First-principles data

[RS-DDH] Rb2PdHg2Cl8 (rubidium palladium mercury chloride) [#12], Se_Cl defect (1-fold site), 1 out of 16: calculated largest eigenvalue gap in the neighborhood of the Fermi level = 3.268 eV, calculated energy of the lowest unoccupied state relative to the highest occupied state = 3.268 eV, net magnetic moment of the simulation cell (spin only) = 1 μ_B, highest spin magnetic moment among all atomic sites = 0.401 μ_B
[HSE06] PbFe2HfO6 (lead iron hafnium oxide) [#38], H_O defect (next to 1 Fe and 1 Hf), dopant: H, 16.7% (remark: not the ground state; doubtful: two programs disagree under PBEsol): calculated largest eigenvalue gap in the neighborhood of the Fermi level = 2.409 eV
[HSE06] InAl2As3 (indium aluminum arsenide) [#156], neutral Vac_Al defect (site 4 of 4), simulation box of 36 atoms (remark: doubtful): calculated largest eigenvalue gap in the neighborhood of the Fermi level = 0.425 eV, net magnetic moment of the simulation cell (spin only) = 1 μ_B
[MN12-SX] CuO3Si [#51], Au_Cu defect, 1 out of 6 (remark: not the ground state; doubtful): calculated largest eigenvalue gap in the neighborhood of the Fermi level = 2.231 eV [experiment: undoped CuO3Si (dehydrated dioptase, R-3): band gap = 3.52 eV (powder, 300 K, UV-VIS reflectance)]
[HSE06] BaP10 [Cmc21], Sb substituting for P (site 6 of 8), 1 in 60: calculated largest eigenvalue gap in the neighborhood of the Fermi level = 1.787 eV, calculated energy of the lowest unoccupied state relative to the highest occupied state = 1.787 eV
[GGA-PBEsol] Al6AsP4Sb [#6], S_P defect (site 4 of 4), 1 out of 16: calculated largest eigenvalue gap in the neighborhood of the Fermi level = 0.438 eV, calculated energy of the lowest unoccupied state relative to the highest occupied state = 0.000 eV
[HSE06] ordered Cd0.8Hg0.2Te [#119]: calculated largest eigenvalue gap in the neighborhood of the Fermi level = 1.124 eV, calculated energy of the lowest unoccupied state relative to the highest occupied state = 1.124 eV [experiment: Cd0.8Hg0.2Te (alloy, F-43m): band gap = 1.05 eV (300 K, optical transmission)]
[N12-SX] Sr2La2O5 (strontium lanthanum oxide) [#64], Hf_La defect, 1 out of 8: calculated largest eigenvalue gap in the neighborhood of the Fermi level = 3.366 eV, calculated energy of the lowest unoccupied state relative to the highest occupied state = 1.365 eV, net magnetic moment of the simulation cell (spin only) = 1 μ_B, highest spin magnetic moment among all atomic sites = 0.273 μ_B
[DD-r²SCANH] ZnO2 (zinc oxide) [#205], Cd_Zn defect, 1 out of 16: calculated largest eigenvalue gap in the neighborhood of the Fermi level = 5.688 eV, calculated energy of the lowest unoccupied state relative to the highest occupied state = 5.688 eV [experiment: ZnO2 (Pa-3): band gap = 4.5 eV (nanostructure, optical measurement)]
[HSE06] K2NiF4-type Ca2O4Si, W_Si defect, 1 out of 5: calculated largest eigenvalue gap in the neighborhood of the Fermi level = 2.849 eV, calculated energy of the lowest unoccupied state relative to the highest occupied state = 1.458 eV, net magnetic moment of the simulation cell (spin only) = 2 μ_B, highest spin magnetic moment among all atomic sites = 1.460 μ_B
[DD-RSH-CAM] HMnOCl [Cmc21], Al substituting for Mn, 1 in 8: calculated largest eigenvalue gap in the neighborhood of the Fermi level = 4.213 eV, calculated energy of the lowest unoccupied state relative to the highest occupied state = 1.121 eV, net magnetic moment of the simulation cell (spin only) = 4 μ_B, highest spin magnetic moment among all atomic sites = 4.527 μ_B
[optPBE-vdW] RbPt2Se3 (rubidium platinum selenide) [#166], Br_Se defect, 1 out of 12: calculated largest eigenvalue gap in the neighborhood of the Fermi level = 0.420 eV, calculated energy of the lowest unoccupied state relative to the highest occupied state = 0.000 eV
[HSE06] BrN7Zr6 [#1], short dopant–dopant distance: calculated largest eigenvalue gap in the neighborhood of the Fermi level = 1.103 eV, calculated energy of the lowest unoccupied state relative to the highest occupied state = 0.084 eV
[HSE06] Na2PS4Tl [#121]: calculated largest eigenvalue gap in the neighborhood of the Fermi level = 3.700 eV, calculated energy of the lowest unoccupied state relative to the highest occupied state = 3.700 eV
[HSE06] HO2RbS [#12], Ba_Rb defect (5-fold site), 1 out of 8: calculated largest eigenvalue gap in the neighborhood of the Fermi level = 1.815 eV, calculated energy of the lowest unoccupied state relative to the highest occupied state = 1.815 eV, net magnetic moment of the simulation cell (spin only) = 1 μ_B, highest spin magnetic moment among all atomic sites = 0.354 μ_B
[HSEsol] Mo3S5Te, sheet: calculated largest eigenvalue gap in the neighborhood of the Fermi level = 2.096 eV, calculated energy of the lowest unoccupied state relative to the highest occupied state = 2.096 eV
[RS-DDH] RaHfO3 [Pm-3m], neutral O interstitial, 35-atom cell (remark: doubtful): calculated largest eigenvalue gap in the neighborhood of the Fermi level = 3.407 eV
[CAM-B3LYP+SOC] ScInW2O8 (scandium indium tungsten oxide) [#164]: calculated largest eigenvalue gap in the neighborhood of the Fermi level = 8.017 eV, calculated energy of the lowest unoccupied state relative to the highest occupied state = 8.017 eV, Voigt–Reuss–Hill shear modulus = 16.98 GPa, Hill-averaged Young's modulus = 42.93 GPa, C11 = 92.02 GPa, C12 = 43.80 GPa
[r²SCAN0] wolframite-type MoNiO4 [#13] (remark: not the ground state): calculated largest eigenvalue gap in the neighborhood of the Fermi level = 4.023 eV, calculated energy of the lowest unoccupied state relative to the highest occupied state = 4.023 eV, highest spin magnetic moment among all atomic sites = 1.772 μ_B [experiment: band gap = 1.7 eV (polycrystal, 295 K, optical reflectance edge); MoNiO4 (C2/m): ordered moment = 1.45 μB (for Ni, 1.5 K, neutron powder diffraction)]
[vdW-DF-cx] Cd3Cl3P [#6], Zn_Cd defect (site 2 of 3), 1 out of 12: calculated largest eigenvalue gap in the neighborhood of the Fermi level = 1.214 eV, calculated energy of the lowest unoccupied state relative to the highest occupied state = 1.214 eV [experiment: undoped Cd3Cl3P (phase not stated): optical gap = 2.7 eV (UV-visible absorption)]
[DD-r²SCANH] Ag2AlS4Sb [#1]: calculated largest eigenvalue gap in the neighborhood of the Fermi level = 1.939 eV, calculated energy of the lowest unoccupied state relative to the highest occupied state = 1.939 eV
[HSE06] NaNbS6 (sodium niobium sulfide) [#9]: calculated largest eigenvalue gap in the neighborhood of the Fermi level = 2.566 eV, calculated energy of the lowest unoccupied state relative to the highest occupied state = 2.566 eV
[r²SCAN+D3(BJ)] AsClSe [#12], neutral As_Se defect, simulation box of 36 atoms: calculated largest eigenvalue gap in the neighborhood of the Fermi level = 1.031 eV, calculated energy of the lowest unoccupied state relative to the highest occupied state = 0.000 eV
[GGA-PBEsol] Sr2H3NO6 [P-62m], P substituting for N, 16.7% P: calculated largest eigenvalue gap in the neighborhood of the Fermi level = 2.920 eV, calculated energy of the lowest unoccupied state relative to the highest occupied state = 2.920 eV